Relaxed structures from a DFT study of interstitial Cr in MgAl2O4 (Fd-3m)

They can include metastable forms and reference structures, such as a clean host or a free molecule. Learned potentials proposed many of the starting structures, and made any amorphous part.

A periodic cell (Al24CrMg12O48, charge +2, atomic moments summing to 3.5 μB), relaxed in r2SCAN with forces of up to 0.11 eV/Å left:
85
Lattice="-8.0847 -4.0424 4.0424 -4.0424 4.0424 8.0847 -4.0424 8.0847 -4.0424" pbc="T T T"
Al -2.039 4.049 -1.992
Al -4.065 6.059 -1.983
O -5.992 6.188 -1.859
O -10.036 3.95 -0.068
O -4.208 6.195 -0.066
O -6.039 8.03 -0.062
Al -2.013 2.018 -0.008
Al -8.133 4.041 0.043
Al -6.085 6.03 0.036
O -3.923 1.906 0.11
O -6.227 4.156 0.125
O -8.032 6.023 0.137
Mg -6.227 9.988 0.342
Cr -7.976 8.251 0.359
Mg -7.091 1.01 1.011
Mg -11.144 5.042 1.062
O -3.951 0.099 1.92
O -8.017 4.158 1.936
O -6.227 5.946 1.931
Al -2.023 -0.026 1.985
O -10.244 1.912 1.962
O -2.136 1.908 2
Al -4.083 2.054 1.959
Al -6.096 4.047 2.023
O -8.171 -0.128 2.145
O -5.963 2.132 2.13
O -4.181 3.94 2.11
Al -8.131 6.016 2.137
Al -10.115 8.101 2.121
O -12.28 3.938 2.189
O -10.062 6.175 2.203
O -8.246 7.907 2.277
Mg -5.16 -1.154 2.84
Mg -5.119 7.104 3.025
Mg -9.125 3.038 3.06
O -8.175 -1.903 3.947
O -4.119 2.141 3.885
O -5.966 3.936 3.931
O -9.988 -0.12 3.966
Al -8.087 0.007 4.008
Al -6.084 2.068 4.038
Al -4.087 4.084 4.014
O -8.241 6.149 4.019
O -10.057 7.967 3.999
O -7.946 1.904 4.116
Al -12.127 4.024 4.085
Al -10.137 6.07 4.098
Al -8.102 8.076 4.123
O -5.986 0.117 4.166
O -10.26 4.173 4.176
O -12.194 5.971 4.183
O -6.196 8.19 4.212
O -8.009 9.991 4.213
Mg -11.144 1.017 5.041
Mg -7.072 5.051 5.082
Mg -11.143 9.102 5.103
O -7.892 0.17 5.861
O -6.16 1.929 5.944
O -3.961 4.145 5.925
Al -8.068 2.056 6.041
O -12.039 4.162 5.978
O -10.272 5.963 5.981
O -7.999 8.196 6.018
Al -10.131 4.042 6.082
Al -14.188 8.081 6.131
O -9.988 2.108 6.155
O -8.211 3.931 6.174
Al -12.138 6.075 6.161
O -14.053 6.197 6.238
O -5.953 6.177 6.186
O -12.277 8.004 6.227
Mg -8.962 -0.882 6.884
Mg -5.027 3.011 7.076
Mg -9.13 7.07 7.099
Al -10.127 2.003 8.033
O -8.211 2.105 7.97
O -10.003 3.92 7.982
O -12.271 6.185 8.029
O -12.031 1.901 8.142
Al -8.094 4.032 8.068
Al -14.192 6.051 8.122
O -10.225 -0.041 8.163
O -6.17 4.156 8.201
O -10.283 1.832 9.9
Al -12.167 2.005 10.078

A periodic cell (Al24CrMg12O48, charge -2, atomic moments summing to 1.9 μB), relaxed in r2SCAN with forces of up to 0.17 eV/Å left:
85
Lattice="-8.0847 -4.0424 4.0424 -4.0424 4.0424 8.0847 -4.0424 8.0847 -4.0424" pbc="T T T"
Al -6.03 8.013 -2.091
Al -2.018 4.025 -1.987
Al -4.009 6.037 -2.04
O -5.876 6.109 -2.006
O -5.963 7.821 -0.236
O -7.801 5.824 -0.141
Al -5.984 5.97 -0.118
O -4.098 6.134 -0.149
Al -1.988 1.981 -0.005
O -9.962 4.008 -0.017
Al -8.044 4.028 -0.018
O -6.093 4.055 0.041
O -3.903 1.896 0.108
Mg -6.486 9.307 0.838
Mg -7.078 1.001 1.079
Mg -11.109 5.123 1.076
Cr -8.754 8.487 1.088
O -6.027 5.864 1.76
Al -7.922 6.209 1.819
O -3.92 0.08 1.878
O -2.093 1.86 1.9
Al -5.981 4.055 1.917
O -7.941 4.21 1.854
O -10.206 1.933 1.964
Al -4.004 1.994 2.017
O -8.225 -0.128 2.126
O -5.92 2.195 2.075
O -12.215 3.882 2.105
O -4.046 3.887 2.111
O -7.294 7.979 2.223
Al -10.417 7.823 2.371
O -11.006 6.188 2.669
Mg -9.166 3.192 2.959
Mg -5.202 7.063 3.027
Mg -5.035 -1.031 3.099
O -6.283 0.346 3.846
O -5.892 4.045 3.771
O -8.168 -1.872 3.94
O -9.997 -0.138 3.937
O -4.082 2.111 3.944
Al -6.232 2.2 3.948
O -8.176 6.147 3.884
Al -8.104 0.08 3.994
O -8.138 2.012 4.043
Al -12.183 4.012 4.03
Al -3.999 4.05 4.019
Al -7.98 8.112 3.973
O -10.303 4.182 4.197
Al -10.001 6.018 4.163
O -9.971 7.906 4.167
O -7.927 9.995 4.198
O -6.065 8.222 4.295
O -12.632 5.777 4.412
Mg -11.082 1.01 5.046
Mg -7.017 4.914 5.085
Mg -11.171 9.115 5.099
O -6.438 2.568 5.715
O -8.065 0.29 5.914
Al -8.16 2.165 5.988
O -12.067 4.092 6.041
O -3.919 4.17 5.95
O -10.336 5.941 5.973
O -7.928 8.161 5.959
Al -10.227 4.041 6.139
Al -14.152 8.117 6.128
O -10.041 2.169 6.189
O -8.378 4.084 6.195
Al -12.217 6.042 6.154
O -5.949 6.131 6.183
O -12.256 7.941 6.167
O -14.087 6.288 6.378
Mg -8.975 -1.079 7.027
Mg -5.026 2.858 6.958
Mg -9.051 6.998 7.004
O -8.197 2.157 7.941
O -10.03 3.928 8.035
O -12.219 6.186 8.041
Al -10.113 2.018 8.096
Al -8.094 4.051 8.08
O -10.176 0.099 8.192
O -12.017 1.916 8.184
O -6.145 4.112 8.151
Al -14.136 6.093 8.182
O -10.203 1.917 10.003
Al -12.129 2.02 10.103

A periodic cell (Al24CrMg12O48, charge -2, atomic moments summing to 3.1 μB), relaxed in r2SCAN with forces of up to 0.20 eV/Å left:
85
Lattice="-8.0847 -4.0424 4.0424 -4.0424 4.0424 8.0847 -4.0424 8.0847 -4.0424" pbc="T T T"
Al -6.03 8.027 -2.08
O -5.898 6.116 -2.004
Al -4.021 6.056 -2.032
O -6.004 7.802 -0.231
O -7.86 5.847 -0.065
Al -6.019 5.98 -0.094
O -4.123 6.147 -0.138
Al -1.966 2.01 0.002
O -9.959 4.003 -0.029
Al -8.036 4.013 -0.018
O -6.085 4.089 0.006
O -3.896 1.909 0.084
Mg -6.554 9.243 0.886
Mg -7.056 1.017 1.061
Mg -10.979 5.187 1.187
O -7.821 4.067 1.834
O -6.077 5.873 1.799
O -3.909 0.089 1.863
O -2.105 1.873 1.882
Al -5.962 4.053 1.91
Al -8.04 6.093 1.9
O -10.209 1.947 1.955
Al -3.989 2.009 2.009
O -8.221 -0.107 2.106
Al -10.09 0.007 2.051
O -5.872 2.195 2.055
O -12.223 3.897 2.102
O -4.051 3.92 2.107
O -7.492 7.963 2.247
Al -10.521 7.791 2.372
O -11.231 6.273 2.797
Mg -9.154 3.229 2.937
Mg -5.023 -1.048 3.01
Mg -5.177 7.048 3.042
O -6.29 0.323 3.744
O -5.888 4.012 3.826
O -9.988 -0.113 3.925
O -4.057 2.132 3.932
Al -6.216 2.194 3.917
O -8.131 -1.866 3.954
Al -8.104 0.082 3.981
Al -12.21 4.019 4.04
Al -3.987 4.05 4.023
Al -9.937 5.977 4.045
O -8.095 6.171 4.018
Al -7.96 8.09 4.034
O -8.087 2.051 4.055
O -9.892 7.956 4.081
O -10.32 4.156 4.201
O -7.955 9.987 4.18
O -6.071 8.231 4.276
O -12.765 5.725 4.455
Mg -11.071 1.035 5.037
Cr -4.853 0.375 5.07
Mg -6.986 4.988 5.088
Mg -11.136 9.083 5.076
O -6.278 2.281 5.784
O -8.124 0.296 5.885
O -3.916 4.186 5.95
O -10.321 5.949 5.895
Al -8.116 2.145 5.988
O -7.918 8.186 5.973
Al -10.2 4.043 6.107
O -12.051 4.081 6.056
Al -12.225 6.024 6.133
Al -14.149 8.112 6.125
O -10.017 2.179 6.185
O -8.286 4.029 6.167
O -5.916 6.151 6.197
O -12.251 7.941 6.156
O -14.131 6.284 6.384
Mg -5.003 3.001 7.044
Mg -9.06 7.004 6.977
Mg -9.038 -1.089 7.069
O -8.17 2.15 7.941
O -9.993 3.946 8.006
O -12.214 6.17 8.004
Al -10.098 2.02 8.076
Al -8.075 4.059 8.07
O -10.177 0.119 8.193
O -12.01 1.918 8.185
O -6.149 4.14 8.152
Al -14.143 6.111 8.176
O -10.199 1.918 9.98
Al -12.106 2.038 10.111

A periodic cell (Al52CrMg26O104, charge -2, atomic moments summing to 1.7 μB), relaxed in r2SCAN with forces of up to 0.11 eV/Å left:
183
Lattice="12.1271 4.0424 0 4.0424 0 12.1271 0 -12.1271 4.0424" pbc="T T T"
Mg 9.09 0.986 1.026
O 1.91 -2.136 1.918
O 4.168 0.081 1.896
O 12.235 0.129 1.933
O 10.021 -2.079 2.011
Al 8.106 -2.02 2.044
Al 6.069 -0.027 2.017
Al 12.114 2.028 2.025
Al 1.998 -4.053 2.056
O 6.172 -1.915 2.144
O 10.192 2.14 2.128
O 3.865 -4.174 2.205
O 7.965 -0.099 2.167
Mg 7.059 -5.04 2.981
Mg 3.049 -1.035 3.008
Mg 11.141 -0.976 3.091
O 6.155 -0.119 3.945
O 11.988 2.134 3.929
O 6.186 -8.258 3.973
Al 8.081 -8.091 4.043
O 3.888 -5.966 3.986
O 11.986 -5.966 3.952
O 2.095 -4.153 3.984
O 10.194 -4.151 3.972
Al 6.057 -2.031 4.044
O 7.964 -1.904 3.96
Al 8.066 0.011 4.05
Al 10.075 2.055 4.032
O 4.176 -10.25 4.147
O 8.167 -6.174 4.148
Al 1.986 -6.064 4.09
Al 10.082 -6.056 4.06
Al 12.105 -4.054 4.082
Al 4.013 -4.048 4.059
O 5.929 -3.946 4.138
O 4.142 -2.141 4.15
O 1.928 0.024 4.115
O 9.985 0.162 4.145
O 1.895 -7.985 4.178
O 9.98 -7.969 4.164
O 12.224 -2.131 4.202
O 8.164 1.929 4.154
Mg 5.068 -7.088 5.026
Mg 0.978 -11.121 5.074
Mg 9.089 -3.025 5.09
Mg 5.009 0.985 5.058
Mg 13.118 1.044 5.056
O 5.975 -10.255 5.944
O 4.144 -3.921 5.948
O 5.929 -2.137 5.941
O 8.175 0.135 5.945
O 9.973 1.964 5.942
Al 4.073 -10.126 6.033
Al 2.037 -8.117 6.045
O 8.18 -7.968 5.959
O 1.909 -6.187 5.998
O 9.982 -6.162 5.969
Al 6.046 -4.051 6.046
O 12.233 -3.943 5.973
Al 10.121 0.078 6.025
Al 14.12 4.016 6.038
O 2.184 -10.031 6.116
O 3.982 -8.221 6.131
Al 10.093 -8.07 6.067
Al 8.07 -6.05 6.055
O 7.912 -4.151 6.127
Al 4.029 -2.019 6.067
Al 12.108 -2.023 6.088
O 10.197 -1.801 6.107
O 11.994 -8.218 6.161
O 6.15 -5.967 6.17
O 2.12 -1.924 6.183
O 3.926 -0.148 6.179
O 12.035 -0.087 6.174
Mg 6.976 -0.937 7.027
Mg 7.054 -9.104 7.055
Mg 3.047 -5.022 7.056
Mg 11.107 -5.035 7.174
O 3.982 -10.027 7.923
O 2.228 -8.248 7.879
O 9.885 -3.72 7.891
O 10.199 -0.013 7.894
Al 2.08 -10.175 8.032
O 10.195 -8.18 7.961
Al 4.083 -8.108 8.047
O 7.965 -5.93 7.956
O 6.143 -4.154 7.951
Al 8.065 -3.998 8.05
O 3.91 -1.91 7.982
Al 9.921 -1.877 7.967
O 12.03 -1.884 7.974
Al 12.132 -8.086 8.082
O 12.348 -6.243 8.052
Al 6.06 -6.051 8.08
O 8.039 -2.066 8.143
Al 3.977 0.025 8.083
Al 12.118 0.019 8.091
Al 14.136 2.03 8.089
O 5.961 -7.971 8.191
O 4.134 -6.168 8.192
O 5.875 0.125 8.2
O 14.048 0.111 8.204
O 12.23 1.926 8.19
Mg 13.548 -2.855 8.925
Mg 8.979 -7.162 9.073
Mg 5.076 -3.003 9.085
Mg 9.079 0.997 9.114
Cr 11.326 -3.429 9.465
O 9.881 -1.816 9.802
O 14.147 -6.305 9.907
O 4.138 -7.961 9.973
O 12.218 -7.951 9.961
O 5.964 -6.181 9.996
Al 12.219 -5.828 9.979
O 8.08 -3.894 9.974
O 4.097 0.122 10
O 12.255 0.118 10.001
O 14.043 1.923 9.998
Al 8.038 -10.112 10.121
Al 6.019 -8.112 10.124
Al 4.09 -6.026 10.135
Al 8.06 -1.975 10.068
Al 6.008 0.017 10.12
Al 14.179 0.038 10.133
Al 12.131 2.014 10.109
O 6.115 -10.031 10.219
O 7.888 -8.261 10.243
O 3.989 -4.105 10.232
O 6.141 -1.878 10.231
O 7.895 -0.056 10.219
O 10.228 2.075 10.247
O 13.069 -4.167 10.259
O 14.361 -1.804 10.266
O 9.668 -6.221 10.513
Al 9.772 -4.452 10.528
Mg 2.837 -8.993 11.026
Mg 11.097 -9.035 11.114
Mg 11.137 -1.109 11.083
Mg 15.145 3.037 11.136
Mg 7.093 -5.117 11.185
Al 12.205 -3.916 11.91
O 7.907 -10.041 12.041
O 6.089 -8.246 12.034
O 14.214 -8.197 12.014
O 11.955 -5.891 11.955
O 7.969 -1.895 12.003
O 6.15 -0.101 12.039
O 14.318 -0.057 12.047
O 12.042 2.118 12.022
Al 5.969 -10.115 12.127
O 3.996 -5.911 12.051
Al 4.08 -4.015 12.136
Al 6.064 -2.013 12.133
Al 8.085 -0.009 12.113
Al 10.135 1.96 12.134
O 4.051 -10.192 12.221
Al 8.006 -8.153 12.193
O 4.16 -2.116 12.249
Al 14.216 -1.972 12.201
O 10.016 0.064 12.23
Al 10.023 -6.207 12.28
O 9.752 -4.421 12.312
O 5.974 -3.927 12.263
O 12.348 -2.004 12.312
O 9.938 -8.085 12.353
O 7.979 -6.331 12.415
O 14.158 -3.841 12.39
Mg 13.085 -7.027 13.104
Mg 5.03 -7.098 13.178
Mg 8.995 -3.002 13.234
O 5.877 -10.214 14.045
O 12.229 -3.895 14.03
Al 3.978 -10.088 14.143
O 8.149 -8.077 14.143
Al 10.057 -8.167 14.222
O 9.944 -6.291 14.161
Al 8.013 -6.127 14.226
Al 14.126 -4.008 14.198
O 3.924 -8.193 14.327
O 12.008 -8.205 14.263
O 6.101 -5.966 14.341
O 14.212 -5.944 14.282
Mg 7.012 -9.171 15.214

A periodic cell (Al52CrMg26O104, charge -2, atomic moments summing to 3.1 μB), relaxed in r2SCAN with forces of up to 0.21 eV/Å left:
183
Lattice="12.1271 4.0424 0 4.0424 0 12.1271 0 -12.1271 4.0424" pbc="T T T"
Mg 9.081 0.988 1.005
O 1.912 -2.157 1.898
O 4.177 0.091 1.9
O 12.233 0.103 1.907
Al 2.002 -4.066 2.039
O 9.988 -2.089 1.958
Al 8.084 -2.024 2.037
Al 6.071 -0.011 2.019
Al 12.108 1.999 1.997
O 7.965 -0.116 2.139
O 10.188 2.117 2.099
O 3.887 -4.173 2.188
O 6.168 -1.912 2.15
O 2.023 -5.956 2.274
Mg 7.055 -5.051 3.018
Mg 3.061 -1.055 2.985
Mg 11.126 -0.991 3.063
O 6.166 -0.116 3.938
O 11.997 2.099 3.882
O 6.182 -8.229 3.96
Al 8.076 -8.087 4.039
O 3.884 -5.953 4.017
O 11.988 -5.955 3.954
O 2.104 -4.128 3.985
O 10.195 -4.145 3.97
Al 6.06 -2.028 4.048
O 7.97 -1.908 3.953
Al 8.076 0.012 4.043
Al 10.078 2.05 4.013
O 9.974 -7.977 4.142
O 8.166 -6.178 4.146
Al 10.078 -6.063 4.051
Al 1.964 -6.042 4.119
Al 4.008 -4.032 4.061
Al 12.105 -4.044 4.09
O 5.921 -3.943 4.136
O 4.153 -2.135 4.149
O 1.991 0.026 4.106
O 9.985 0.151 4.13
O 8.17 1.915 4.138
O 4.18 -10.236 4.157
O 1.887 -7.971 4.189
O 12.2 -2.123 4.214
Mg 5.062 -7.09 5.044
Mg 5.03 0.994 5.047
Mg 0.98 -11.112 5.09
Mg 9.095 -3.02 5.11
Mg 13.124 1.072 5.065
O 5.981 -10.234 5.949
O 8.176 -7.976 5.941
O 9.971 -6.184 5.939
O 5.932 -2.13 5.94
O 8.181 0.151 5.938
O 9.983 1.964 5.929
Al 4.078 -10.112 6.041
O 1.896 -6.18 6.006
Al 6.033 -4.057 6.036
O 4.147 -3.925 5.954
O 12.22 -3.942 5.98
Al 2.027 -0.03 6.024
Al 10.123 0.092 6.019
O 2.204 -10.014 6.103
O 11.997 -8.254 6.12
O 3.967 -8.205 6.15
Al 2.023 -8.111 6.061
Al 10.088 -8.095 6.051
Al 8.068 -6.062 6.066
O 7.887 -4.154 6.107
Al 4.044 -2.019 6.075
Al 12.098 -2.011 6.098
O 10.197 -1.778 6.117
O 6.149 -5.974 6.177
O 2.169 -1.94 6.192
O 3.943 -0.127 6.184
O 12.035 -0.069 6.175
Mg 6.965 -0.903 7.007
Mg 7.074 -9.083 7.073
Mg 11.09 -5.122 7.119
Mg 3.039 -5.022 7.066
O 9.829 -3.706 7.788
O 3.981 -10.019 7.934
O 2.204 -8.25 7.914
O 10.199 -8.209 7.925
O 12.4 -6.304 7.946
O 6.125 -4.153 7.937
O 10.202 0.003 7.906
Al 2.087 -10.185 8.024
Al 12.154 -8.13 8.046
O 7.979 -5.919 7.966
Al 8.021 -3.971 8.018
O 3.934 -1.901 7.995
O 12.047 -1.863 7.977
Al 9.897 -1.836 7.98
Al 4.07 -8.102 8.057
Al 6.076 -6.061 8.087
O 8.035 -2.013 8.121
Al 3.994 0.024 8.093
Al 12.124 0.038 8.082
Al 14.148 2.036 8.088
O 5.946 -7.972 8.188
O 4.12 -6.175 8.196
O 5.886 0.144 8.209
O 14.051 0.124 8.209
O 12.232 1.946 8.19
Mg 13.493 -2.904 8.985
Cr 11.251 -3.618 9.143
Mg 5.08 -3.013 9.103
Mg 9.069 1.027 9.107
Mg 9.216 -7.009 9.175
O 9.857 -1.813 9.843
O 12.32 -8.117 9.909
O 14.066 -6.26 9.918
Al 12.081 -5.984 9.918
O 7.976 -3.758 9.943
O 4.121 -7.977 9.977
O 5.94 -6.186 9.986
Al 8.017 -1.906 10.046
O 4.098 0.139 10.009
O 12.253 0.124 9.996
O 14.041 1.928 10.002
Al 8.059 -10.078 10.107
Al 6.043 -8.104 10.105
Al 4.076 -6.047 10.126
Al 5.996 0.044 10.136
Al 14.172 0.034 10.127
Al 12.127 2.028 10.1
O 6.133 -10.019 10.208
O 7.926 -8.224 10.222
O 3.967 -4.125 10.226
O 6.115 -1.836 10.229
O 7.886 -0.021 10.228
O 10.227 2.099 10.23
O 14.33 -1.835 10.262
O 12.675 -4.109 10.354
Al 9.627 -4.303 10.468
O 9.068 -5.902 10.712
Mg 2.895 -9.06 11.066
Mg 11.092 -9.006 11.098
Mg 7.146 -5.187 11.138
Mg 11.113 -1.041 11.073
Mg 15.156 3.033 11.134
O 7.915 -10.011 12.034
O 6.084 -8.244 12.016
O 14.236 -8.191 12.014
O 11.903 -5.952 12.013
O 3.966 -5.945 12.04
O 7.968 -1.89 12.005
O 14.28 -0.098 12.034
O 12.03 2.124 12.012
Al 5.989 -10.104 12.121
Al 4.075 -4.052 12.126
Al 12.164 -4.049 12.125
Al 6.061 -2.031 12.122
O 6.149 -0.095 12.052
Al 8.076 0.004 12.127
Al 10.127 1.989 12.127
O 4.069 -10.193 12.229
Al 7.99 -8.11 12.194
O 10.167 -4.167 12.217
O 5.982 -3.958 12.236
O 4.155 -2.15 12.226
Al 14.17 -2.015 12.165
O 10.012 0.089 12.235
O 9.907 -8.006 12.311
Al 10.007 -6.129 12.254
O 12.244 -2.123 12.256
O 14.119 -3.903 12.369
O 7.836 -6.317 12.562
Mg 13.097 -7.051 13.113
Mg 5.063 -7.076 13.174
Mg 9.019 -3 13.224
O 5.88 -10.194 14.051
Al 3.988 -10.08 14.15
O 9.921 -6.225 14.127
O 12.243 -3.92 14.064
O 8.172 -8.087 14.179
Al 10.056 -8.133 14.2
Al 14.149 -4.013 14.203
O 3.926 -8.176 14.32
O 11.995 -8.192 14.256
Al 7.986 -6.143 14.296
O 14.22 -5.942 14.279
Mg 7.009 -9.161 15.233

A periodic cell (Al24CrMg12O48, charge -3, atomic moments summing to 3.7 μB), relaxed in r2SCAN with forces of up to 0.16 eV/Å left:
85
Lattice="-8.0847 -4.0424 4.0424 -4.0424 4.0424 8.0847 -4.0424 8.0847 -4.0424" pbc="T T T"
Al -6.054 8.032 -2.064
O -5.919 6.113 -2.01
Al -4.001 6.093 -1.999
O -6.049 7.785 -0.233
Al -6.052 5.996 -0.098
O -4.126 6.174 -0.113
Al -2.004 2.03 -0.022
O -9.929 4.035 -0.035
Al -8.031 4.056 -0.013
O -6.1 4.136 0.009
O -3.907 1.916 0.084
O -7.934 5.923 0.106
Mg -6.597 9.211 0.889
Mg -11.128 5.111 1.033
Mg -7.056 1.032 1.062
O -6 5.869 1.819
O -3.919 0.107 1.886
O -2.094 1.895 1.889
O -7.787 4.102 1.866
Al -5.916 4.059 1.904
Al -10.101 0.036 2.024
O -10.161 2.001 1.983
Al -3.971 2.015 2.012
O -5.854 2.219 2.01
Al -7.9 6.033 2.034
O -8.245 -0.105 2.063
O -4.016 3.919 2.101
Al -10.649 7.411 2.138
O -7.531 7.847 2.131
O -12.235 3.957 2.167
O -9.706 5.71 2.329
Mg -9.181 3.335 2.963
Mg -5.045 -0.967 3.103
Mg -5.173 7.064 3.09
O -6.303 0.373 3.716
O -8.222 -1.922 3.843
Al -6.234 2.182 3.849
O -5.859 4.003 3.802
O -11.186 7.24 3.794
O -9.998 -0.112 3.889
O -4.055 2.129 3.934
Al -8.111 0.078 3.95
O -8.104 2.099 4.033
Al -3.977 4.042 4.03
O -7.995 6.106 4
Al -8.052 8.197 4.007
Al -12.226 4.003 4.099
Al -9.862 6.056 4.174
O -6.127 8.289 4.238
O -10.345 4.211 4.272
O -7.861 10.18 4.26
O -12.799 5.665 4.412
Mg -10.941 8.887 4.847
Mg -11.04 1.041 5.03
Mg -6.962 4.91 5.108
Cr -4.988 0.882 5.69
O -6.306 2.365 5.735
O -8.214 0.289 5.79
Al -8.133 2.12 5.988
O -3.921 4.184 5.951
O -10.3 5.943 6.005
O -7.877 8.27 6.047
O -12.067 4.106 6.098
Al -12.218 6.07 6.102
O -5.96 6.166 6.149
Al -14.12 8.142 6.127
O -10.038 2.191 6.208
O -8.299 4.023 6.189
Al -10.209 4.051 6.152
O -12.222 7.997 6.19
O -14.107 6.297 6.368
Mg -9.04 7.067 6.978
Mg -9.024 -1.024 7.133
Mg -5.015 3.031 7.106
O -8.15 2.136 7.933
O -9.991 3.934 8.042
O -12.208 6.205 8.016
Al -10.068 2.024 8.107
Al -8.083 4.04 8.086
O -10.184 0.137 8.226
O -12.003 1.918 8.19
O -6.17 4.157 8.169
Al -14.11 6.154 8.188
O -10.199 1.945 10.01
Al -12.133 2.036 10.075

A periodic cell (Al24CrMg12O48, charge -1, atomic moments summing to 2.6 μB), relaxed in r2SCAN with forces of up to 0.21 eV/Å left:
85
Lattice="-8.0847 -4.0424 4.0424 -4.0424 4.0424 8.0847 -4.0424 8.0847 -4.0424" pbc="T T T"
Al -6.042 8.027 -2.07
Al -4.028 6.045 -2.041
O -5.895 6.118 -1.988
O -5.948 7.839 -0.211
O -7.82 5.868 -0.091
Al -5.989 5.99 -0.09
O -4.103 6.137 -0.138
Al -2.004 2.005 -0.007
O -9.965 4.011 -0.029
Al -8.051 4.046 0
O -3.914 1.907 0.104
O -6.112 4.092 0.075
Mg -6.503 9.312 0.842
Mg -11.142 5.095 1.047
Mg -7.056 0.999 1.065
O -6.054 5.893 1.816
O -3.919 0.088 1.877
O -2.107 1.873 1.901
O -7.958 4.23 1.88
Al -7.928 6.218 1.857
Al -10.107 -0.002 2.047
O -10.222 1.939 1.95
Al -4.014 2.005 2.019
Al -6.006 4.066 1.959
O -8.232 -0.117 2.107
O -5.928 2.205 2.087
O -12.233 3.879 2.102
O -4.082 3.907 2.133
O -7.397 8.053 2.234
Al -10.466 7.794 2.325
O -10.956 6.146 2.621
Mg -5.034 -1.065 3.008
Mg -9.152 3.163 2.976
Mg -5.145 7.08 3.042
O -6.284 0.285 3.788
O -8.184 -1.878 3.919
O -10.007 -0.12 3.925
O -4.089 2.114 3.948
O -5.929 4.001 3.861
O -8.21 6.181 3.852
Al -8.113 0.064 3.976
Al -6.208 2.16 3.956
Al -12.164 4.013 4.038
Al -4.006 4.044 4.034
Al -7.983 8.113 3.999
O -8.083 2.012 4.081
O -9.981 7.95 4.084
O -10.278 4.178 4.202
Al -10.039 6.028 4.153
O -7.96 9.995 4.165
O -6.082 8.22 4.279
O -12.564 5.798 4.41
Mg -7.07 5.052 5.026
Cr -4.776 0.328 5.057
Mg -11.088 1.012 5.061
Mg -11.158 9.111 5.093
O -6.272 2.185 5.818
O -8.092 0.241 5.896
O -7.947 8.167 5.943
Al -8.11 2.118 6.008
O -12.033 4.104 6.042
O -3.919 4.17 5.951
O -10.288 5.951 5.969
Al -10.176 4.032 6.117
Al -14.14 8.114 6.114
O -10.011 2.161 6.184
O -8.268 4.016 6.162
Al -12.19 6.047 6.166
O -5.958 6.148 6.174
O -12.238 7.957 6.185
O -14.07 6.287 6.367
Mg -9.002 -1.085 7.033
Mg -5.031 3.001 7.035
Mg -9.067 7.041 7.04
O -8.183 2.146 7.945
O -9.995 3.932 8.006
O -12.214 6.193 8.048
Al -10.103 2.006 8.077
Al -8.081 4.052 8.074
O -10.179 0.087 8.19
O -12.015 1.908 8.18
O -6.158 4.139 8.162
Al -14.137 6.099 8.17
O -10.211 1.907 9.977
Al -12.134 2.028 10.089

A periodic cell (Al24CrMg12O48, charge -1, atomic moments summing to 3.9 μB), relaxed in r2SCAN with forces of up to 0.25 eV/Å left:
85
Lattice="-8.0847 -4.0424 4.0424 -4.0424 4.0424 8.0847 -4.0424 8.0847 -4.0424" pbc="T T T"
Al -6.055 8.014 -2.074
Al -2.026 4.031 -2.002
Al -4.049 6.019 -2.042
O -5.928 6.09 -1.991
O -5.957 7.82 -0.228
Al -6.011 5.989 -0.089
O -4.117 6.125 -0.147
Al -2.002 2.01 -0.007
O -9.968 3.995 -0.026
Al -8.064 4.059 0.005
O -7.865 5.923 -0.012
O -3.913 1.907 0.103
O -6.137 4.1 0.052
Mg -6.447 9.286 0.83
Mg -7.062 0.994 1.044
Mg -11.159 5.055 1.041
O -6.042 5.875 1.811
O -3.926 0.099 1.895
O -10.235 1.923 1.947
O -2.087 1.874 1.887
Al -5.992 4.067 1.936
O -7.941 4.203 1.882
Al -7.943 6.206 1.874
Al -3.988 2.015 2.016
O -8.23 -0.111 2.105
O -5.923 2.199 2.064
O -12.253 3.841 2.083
O -4.079 3.915 2.107
Al -10.401 7.564 2.147
O -7.383 7.954 2.202
O -11.073 6.062 2.659
Mg -9.179 3.168 2.954
Mg -5.149 7.065 3.038
Mg -5.057 -0.977 3.11
O -5.917 3.993 3.835
O -8.18 -1.881 3.919
O -10.008 -0.121 3.922
O -6.297 0.327 3.856
Al -6.305 2.18 3.875
O -3.984 2.154 3.906
O -8.195 6.141 3.871
Al -8.124 0.068 3.973
Al -12.169 4.002 4.025
Al -3.982 4.049 4.017
O -9.968 7.898 3.992
Al -7.987 8.083 3.992
O -8.127 2.023 4.078
Al -10.032 6.008 4.142
O -10.289 4.16 4.203
O -7.97 9.978 4.167
O -6.088 8.213 4.271
O -12.604 5.777 4.433
Mg -7.049 5.023 5.036
Mg -11.136 9.061 5.033
Mg -11.084 1.023 5.052
Cr -4.765 0.939 5.451
O -6.269 2.269 5.768
O -8.021 0.221 5.881
O -3.905 4.186 5.949
O -7.958 8.149 5.937
Al -8.105 2.098 6.021
O -12.03 4.089 6.047
O -10.296 5.945 5.959
Al -10.174 4.017 6.114
Al -14.128 8.124 6.115
O -10 2.144 6.19
O -8.269 4.008 6.164
Al -12.193 6.041 6.173
O -5.95 6.143 6.173
O -12.232 7.966 6.192
O -14.081 6.282 6.369
Mg -8.976 -1.086 7.038
Mg -9.078 7.03 7.038
Mg -5.02 3.059 7.072
O -8.162 2.148 7.939
O -9.99 3.931 8.004
O -12.219 6.192 8.045
Al -10.083 2.013 8.093
Al -8.088 4.052 8.081
O -10.149 0.113 8.197
O -12.001 1.911 8.184
O -6.173 4.143 8.168
Al -14.144 6.089 8.168
O -10.19 1.935 10.003
Al -12.117 2.036 10.091
